First-principles data

tetragonal Ga2 Sb1 Sn1 (space group I4̄2d, No. 122)
functional: r²SCAN+rVV10
interband ε2 (0.5 eV): 22
interband ε2 (0.75 eV): 14
interband ε2 (1 eV): 14
interband ε2 (1.25 eV): 11
interband ε2 (1.5 eV): 5.5
interband ε2 (2 eV): 6.8

trigonal SrZnO₂ (strontium zinc oxide) (space group P3₁21, No. 152)
functional: r²SCAN
electron mass (in the ab plane): 0.40 m_e
electron mass (along c): 0.37 m_e

trigonal O12 Se2 Ta3 Tl1 (space group P3̄m1, No. 164)
functional: r²SCAN
bulk over shear modulus: 2.40
longitudinal sound speed: 3.85 km/s
transverse sound speed: 1.99 km/s
mean sound speed: 2.23 km/s
Debye temperature: 269 K
minimum lattice thermal conductivity: 0.71 W/(m K)

tetragonal Ba4 Na1 O1 P3 (space group I4/mcm, No. 140)
functional: r²SCAN+rVV10
distance to the next valence band: 0.04 eV

tetragonal Cl5 F1 Tl2 V1 (space group I4mm, No. 107)
functional: r²SCAN+U+rVV10
mean Bader charge (Tl): 0.80 e
mean Bader charge (V): 2.04 e
mean Bader charge (Cl): -0.60 e
mean Bader charge (F): -0.62 e

tetragonal Ag1 Cu1 O4 Sr2 (space group P4/mmm, No. 123)
functional: r²SCAN
elastic constant (C11): 278 GPa
elastic constant (C12): 102 GPa
elastic constant (C13): 38.2 GPa
elastic constant (C33): 157 GPa
elastic constant (C44): 38.5 GPa
elastic constant (C66): 66.0 GPa

tetragonal Cu1 Pd14 W1 (space group P4/mmm, No. 123)
functional: r²SCAN
permittivity at 633 nm (ε1): -17
permittivity at 633 nm (ε2): 25

hexagonal Ag1 S2 Ti1 (space group P6₃/mmc, No. 194)
functional: r²SCAN
unscreened plasma energy of free electrons: 3.41 eV
least unscreened plasma energy over polarisations: 3.22 eV
lowest plasmon: 10.86 eV
interband onset: 0.33 eV
sunlight absorbed by an opaque piece: 63 %
daylight through a 10 nm film: 55 %

Rb2KNpCl6 (space group P21/c)
functional: r²SCAN+U
magnetisation: 0.14 T

tetragonal O1 Se4 Sr5 (space group I4, No. 79)
functional: r²SCAN+rVV10
energy above hull: 109 meV/atom
cohesive energy: 4.75 eV/atom
density: 4.58 g/cm³

tetragonal Ba2 Ge1 Pt3 Sn4 (space group P4̄m2, No. 115)
functional: r²SCAN
colour CIELAB (L*): 79
colour CIELAB (a*): 0.00
colour CIELAB (b*): 9
colour CIELAB (C*): 9

monoclinic ordered Hf₀.₅Ti₀.₅I₃ (space group C2/m, No. 12)
functional: r²SCAN+U+rVV10
quadrupole coupling size (Ti): 30.5 MHz
highest NQR line (Ti): 6.20 MHz

VPO4 (space group Cc)
functional: r²SCAN+U
volume: 10 Å³ per atom
experiment: VPO4 (Cmcm): volume = 10.65 Å³/atom (diffraction)

orthorhombic Cs2 F6 Th1 (space group Immm, No. 71)
functional: r²SCAN
mean Bader basin volume (Cs): 35.4 Å³
mean Bader basin volume (Th): 17.5 Å³
mean Bader basin volume (F): 16.3 Å³

orthorhombic ordered Hf₀.₆₂₅Zr₀.₃₇₅ (space group Pmm2, No. 25)
functional: r²SCAN
electrons per atom (filled shells, Hf 5d): 3.0
band centre from the Fermi level (filled shells, Hf 5d): -1.74 eV
electrons per atom (filled shells, Zr 4d): 3.1
band centre from the Fermi level (filled shells, Zr 4d): -1.63 eV

orthorhombic Al1 Hf2 Zn1 (space group Amm2, No. 38)
functional: r²SCAN
field gradient Vzz (Zn): 5.40 ×10²¹ V/m²
field gradient's asymmetry (Zn): 0.02
quadrupole coupling size (Zn): 15.9 MHz
highest NQR line (Zn): 4.77 MHz
field gradient Vzz (Al): 2.25 ×10²¹ V/m²
field gradient's asymmetry (Al): 0.04